Computed values

ordered GeSe<sub>0.5</sub>Te<sub>0.5</sub> [Pmn2<sub>1</sub>, orthorhombic] was studied in HSE (remark: doubtful: it includes the strain energy of another functional's geometry), where its formation enthalpy equals -0.10 eV atom⁻¹.
Within GGA-PBEsol, Sc<sub>2</sub>In<sub>2</sub>P<sub>3</sub>F<sub>3</sub> [C2, monoclinic] (-1.5% uniaxial strain along [010]) is found to have a hole eff. mass (directional harmonic avg.) of 1.330 mₑ, an energy difference ΔE with respect to the unstrained lattice of 0.510 meV/atom and a stress along the uniaxial loading direction (positive for tension) of -0.478 GPa.
Within WC, NiIn5 [Pmma] is found to have an electronic density of states near the Fermi level (within about 0.4 eV) of 0.417 states/eV per atom.
YRu3B2 [P6/mmm] was studied in r²SCAN, where its cell volume per atom equals 13.1 Å³/atom. As measured, it has a volume of 13.13 Å³/atom (diffraction).
PTlF<sub>6</sub> [R-3, rhombohedral] was studied in TASK (remark: doubtful), where its electron effective mass equals 0.81 mₑ.
Hf<sub>6</sub>NO [R-3, rhombohedral] (at 6 GPa) was studied in r²SCAN, where its lattice parameter a equals 5.495 Å, its unit cell dimension c equals 15.28 Å, its volumetric mass density equals 13.73 g/cm3, its mean nearest-neighbor separation equals 2.205 Å, its shortest bond length from O to its first coordination sphere equals 2.231 Å and its longest center-to-vertex distance in the O coordination polyhedron equals 2.231 Å.
Within HISS, Rh2CoPtAl4 [R-3m] (+2% biaxial strain in the (0001) plane, other dimensions held) is found to have a total magnetic moment per atom of 0.23 Bohr magnetons per atom.
Within TM, NaSnF<sub>2</sub>Br [P2<sub>1</sub>/m, monoclinic] (on the lattice of NaSnF2Cl) is found to have a hole eff. mass (directional harmonic avg.) of 1.258 mₑ.
Within optB86b-vdW, Pt<sub>10</sub>NiPd [P2/m, monoclinic] (remark: doubtful: it includes the strain energy of another functional's geometry) is found to have a formation enthalpy of 0.02 eV atom⁻¹.
Within PET-MAD-S 1.6 (machine-learned potential), La4Rh2Cu3Au [Cm] (-1% biaxial strain in the (001) plane) is found to have an energy difference ΔE with respect to the unstrained lattice of 0.872 meV/atom and a ⟨σ<sub>∥</sub>⟩ (tension positive) of -0.644 GPa.
PbSiO<sub>3</sub> [Pmmn, orthorhombic] was studied in LMBJ, where its hole eff. mass (directional harmonic avg.) equals 1.642 mₑ.
TlNbOBr<sub>4</sub> [C2, monoclinic] (+0.8% biaxial strain in the (010) plane) was studied in HSE, where its computed direct gap E<sub>g</sub>,dir equals 2.150 eV.
LuAlC [Cmcm] was studied in rMS-RPBEl (remark: doubtful: it includes the strain energy of another functional's geometry), where its formation enthalpy equals -0.48 eV atom⁻¹.
Within r²SCAN, Tl<sub>2</sub>TeO<sub>4</sub> [I4/mmm, tetragonal] (remark: without LO-TO splitting) is found to have a highest Γ-point phonon frequency of 729 cm-1.
Within GGA-PBEsol, Pb<sub>2</sub>SnO<sub>4</sub> [Pnma, orthorhombic] is found to have a hole eff. mass (directional harmonic avg.) of 2.115 mₑ.
Within HSE, V<sub>2</sub>Si [I4/mmm, tetragonal] is found to have an electronic density of states near the Fermi level (within about 0.2 eV) of 0.313 states/eV per atom and an average Fermi velocity of 5.389 10⁵ m/s.
Within PET-OMat-S (machine-learned potential), CoTiRhSe4 [Cm] is found to have a bulk modulus K of 62 GPa.
Zr<sub>4</sub>NiIn [P4/mcc, tetragonal] (at 6 GPa) was studied in LAK, where its electronic density of states near the Fermi level (within about 0.4 eV) equals 1.227 states/eV per atom.
Cs<sub>2</sub>SrTe<sub>2</sub> [Ibam, orthorhombic] was studied in PET-OMAD-S+D3(BJ) (machine-learned potential), where its softest optical mode frequency at q = 0 (negative if unstable) equals 28.89 cm-1.
Within PBEsol+D3, Mg<sub>2</sub>GeO<sub>4</sub> [P-3m1, trigonal] (remark: doubtful: it includes the strain energy of another functional's geometry) is found to have a formation enthalpy of -2.40 eV atom⁻¹.
Hf2CuCo3 [P63/mmc] was studied in PET-OMat-S (machine-learned potential), where its elastic constant C<sub>44</sub> equals 25.65 GPa, its Poisson's ratio ν<sub>H</sub> in the Hill approximation equals 0.372, its v<sub>L</sub> (polycrystal) equals 4.284 km/s, its transverse sound velocity v<sub>t</sub> of the polycrystalline aggregate equals 1.935 km/s and its Debye temperature (elastic) equals 270.7 K.
Co<sub>6</sub>CdHg<sub>2</sub>Si<sub>3</sub> [Cmmm, orthorhombic] was studied in HSE (remark: doubtful: a missing or small moment may come from starting with too little spin, or none), where its electronic density of states near the Fermi level (within about 0.4 eV) equals 0.342 states/eV per atom.
Within r²SCAN, HfNb<sub>2</sub>In [P4/mmm, tetragonal] is found to have a formation enthalpy of -0.09 eV atom⁻¹.
Within GGA-PBEsol, PbLaFeSnO<sub>6</sub> [Pc, monoclinic] (remark: not the ground state) is found to have a formation enthalpy of -1.92 eV atom⁻¹.
TeAsBr [C2/m, monoclinic] was studied in PET-OMat-S+D3(BJ) (machine-learned potential), where its softest optical mode frequency at q = 0 (negative if unstable) equals 48.13 cm-1.
Within rev-vdW-DF2, MnPdPtO<sub>6</sub> [P-31c, trigonal] (no spin) is found to have a computed energy band gap of 0.00 eV.
K<sub>2</sub>SrPbSn<sub>2</sub>O<sub>7</sub> [P3, trigonal] was studied in HSE06+BSE, where its binding energy of the lowest Q = 0 exciton equals 1.083 eV, its lowest bright exciton energy equals 3.306 eV, its threshold energy for strong absorption (10 per micrometer) equals 3.215 eV, its reflectivity R(λ = 589 nm) equals 11.74 % and its refractive index at 589 nm equals 2.042.
Within r²SCAN-L, Nb10Pb7 [P-31m] (-2.4% biaxial strain in the (0001) plane) is found to have an electronic density of states near the Fermi level (within about 0.4 eV) of 0.679 states/eV per atom.
TiIr2Ga [I4/mmm] (-1% uniaxial strain along [001]) was studied in HSE, where its cell volume per atom equals 14.1 Å³/atom.
BaMoSe<sub>3</sub> [Pm-3m, cubic] was studied in PBEsol+SOC, where its electronic density of states near the Fermi level (within about 0.2 eV) equals 0.744 states/eV per atom.
Within r²SCAN, In<sub>4</sub>MnPd<sub>5</sub> [P4/mmm, tetragonal] (remark: not the ground state) is found to have a total magnetic moment per atom of 0.44 Bohr magnetons per atom.
Within MS0, TiRuRhAl [F-43m, cubic] (-2.4% biaxial strain in the (110) plane) (remark: doubtful: the gap is so narrow that the bands may be crossed or inverted) is found to have a computed direct gap E<sub>g</sub>,dir of 0.131 eV.